Calculated properties

crystal & space group & case & measured & method & result \\
\hline
ordered NiGe0.25Si0.75 & Pm, no. 6 & - & - & LDA (VWN) & density of states within about 0.2 eV of the Fermi energy 0.300 states/eV per atom \\
Sn2CuAu & P-3m1, no. 164 & +2.4% strain applied along the [0001] axis & - & PBEsol+SOC & density of states within about 0.2 eV of the Fermi energy 0.326 states/eV per atom; Fermi-surface average of vF 11.10 10⁵ m/s \\
strontium digallide (SrGa2) & P6/mmm, no. 191 & uniaxial ε_[1-100] = -4.5%, ε⊥ = 0 & - & PBEsol & frequency of the lowest Γ-point optical mode (negative values denote imaginary frequencies) 67.24 cm^-1 \\
K4ZnCSe & R3m & - & - & PBE & formation energy 0.00 eV atom⁻¹ \\
ordered CdS0.8Se0.2 & Cm, no. 8 & - & - & PBE0@PBE & calculated band-gap energy 2.44 eV \\
WTiCB & R3m, no. 160 & - & - & PET-MAD-S 1.6 (machine-learned potential) & Hill-averaged shear modulus GH 161.0 GPa; Young's modulus (Voigt–Reuss–Hill average) 396.5 GPa; elastic constant C11 463.2 GPa; elastic constant C12 135.8 GPa; elastic constant C13 155.7 GPa; elastic constant C33 393.2 GPa \\
ordered Ta0.2Nb0.8C & R-3m, no. 166 & - & - & PBE & formation energy -0.63 eV atom⁻¹ \\
NiHfGe & F-43m, no. 216 & fixed HfNiSn cell & - & PBE & largest local magnetic moment (spin contribution) 0.000 Bohr magnetons \\
Ga6Se7 & P21/m & - & - & PBEsol & volume 21.1 Å3/atom \\
MnCuKN2 & P-4m2, no. 115 & - & - & PBEsol & volume 15.1 Å3/atom \\
Ga3AsSb2 & P3m1, no. 156 & +2.4% strain applied along the [1-100] axis & - & PBEsol & density of states within about 0.2 eV of the Fermi energy 0.033 states/eV per atom; strain energy 3.723 meV/atom; uniaxial stress σ (positive in tension) 1.954 GPa \\
Ta2O4S & C2/m, no. 12 & - & - & SevenNet-0 (machine-learned potential) & formation energy -2.33 eV atom⁻¹ \\
ordered TiNCl0.5Br0.5 & - & two-dimensional (2D) nanosheet & - & HSE06 & calculated direct band gap 2.572 eV \\
silver chromium diselenide (AgCrSe2) & R3m, no. 160 & under biaxial strain of -3% in the (11-20) plane & unstrained AgCrSe2 (layered R3m, ordered Ag): ordered moment 2.58 μB (for Cr, 1.5 K, neutron powder diffraction) & PBE & largest local magnetic moment (spin contribution) 2.784 Bohr magnetons; strain energy 15.64 meV/atom; mean in-plane stress σ∥ (positive = tensile) -3.848 GPa \\
Pb3Sn2S2Se3 & R-3m & +3% biaxial strain in the (10-10) plane & - & PET-MAD-S 1.6 (machine-learned potential) & strain energy 11.20 meV/atom; mean in-plane stress σ∥ (positive = tensile) 2.156 GPa \\
Ru2LaGe2 & I4/mmm, no. 139 & +2% equibiaxial strain in (110), other strain components zero & - & PBEsol & mean NN distance 2.623 Å; shortest bond length from La to its first coordination sphere 3.332 Å; longest La bond length in the first coordination shell 3.717 Å \\